Formula & Space group & Case & Method & Remark & Result & experimental value \\
\hline
Ba2Mg6PbSi2 & Cm & - & r²SCAN & - & ρ 3.774 g/cm³; mean nearest-neighbour distance 2.895 Å; unit-cell edge length a 17.18 Å; b 9.404 Å; c lattice constant 8.600 Å; conventional-cell β 120.0 deg & - \\
Y2SbTe & Fd-3m, no. 227 & - & MACE-MPA-0 (machine-learned potential) & - & bulk elastic modulus 57 GPa & - \\
C6H5BrN2 & P-1 & - & LDA & doubtful: it includes the strain energy of another functional's geometry & ΔEf -0.12 eV/atom & - \\
Pb5C3Ge2 & P3m1, no. 156 & - & rev-vdW-DF2 & - & N(E) within ~0.2 eV of EF 0.304 states/eV per atom & - \\
CsNa2As & Fm-3m & - & r²SCAN & - & electron effective mass m* 0.13 m_0 & - \\
ordered Ga0.875Al0.125Se0.625S0.375 & P3m1, no. 156 & sheared by +4.5% between the [1-100] and [11-20] axes & MS2 & - & calculated band gap 1.49 eV & - \\
SnFe2BaO6 & P4/mmm, no. 123 & - & optB88-vdW & doubtful & N(E) within ~0.2 eV of EF 0.356 states/eV per atom & - \\
corundum-type Ta2Mg4O9 & - & at p = 12 GPa & HSE & - & calculated band gap 6.00 eV & - \\
ordered GeSe0.75Te0.25 & Pm, no. 6 & - & evGW@r2SCAN & - & calculated band gap 1.03 eV & - \\
Sr3Ge2O7 & I4/mmm, no. 139 & - & rigid-ion Morse (force field) & - & Voigt–Reuss–Hill shear modulus 72.65 GPa; VRH Young's modulus 188.1 GPa; highest Γ-point phonon frequency of the simulation cell 881.2 cm^-1; polycrystalline Poisson's ratio ν (Hill average) 0.294; longitudinal sound velocity vl (polycrystalline) 6.542 km s⁻¹; isotropic aggregate VS 3.532 km s⁻¹ & - \\
fcc Ar & Fm-3m & - & HSE12 & - & calculated band gap 10.81 eV & band gap 14.2 eV (fcc) \\
C14N2H6TeSe & P1, no. 1 & - & mTASK & doubtful & electron effective mass m* 0.41 m_0 & - \\
TiTaBa2O6 & P4/mmm, no. 123 & - & LAK & - & calculated band gap 0.00 eV & - \\
Pt2USi2 & P4/nmm, no. 129 & - & GGA-PBEsol & - & N(E) within ~0.2 eV of EF 1.725 states/eV per atom; spin polarization ratio near the Fermi energy 75.40 %; maximum spin magnetic moment on a single atom 1.873 Bohr magnetons & ordered moment 1.93 μB (for U, the component along c, beside a modulation of 0.72 μB, at 2.3 K, by neutron diffraction, on a single crystal) \\
GaAgMg2SeO3 & Cm, no. 8 & - & LDA & - & hole conductivity effective mass (directional harmonic mean) 1.903 m_0 & - \\
Na3AlF6 (sodium aluminum hexafluoride) & I4/mmm, no. 139 & - & PET-MAD-S 1.6 (machine-learned potential) & without LO-TO splitting & highest phonon wavenumber at q = 0 (without LO–TO splitting) 619 cm^-1 & Na3AlF6 (P21/c): highest zone-centre phonon 608 cm⁻¹ (powder, 295 K, ATR infrared) \\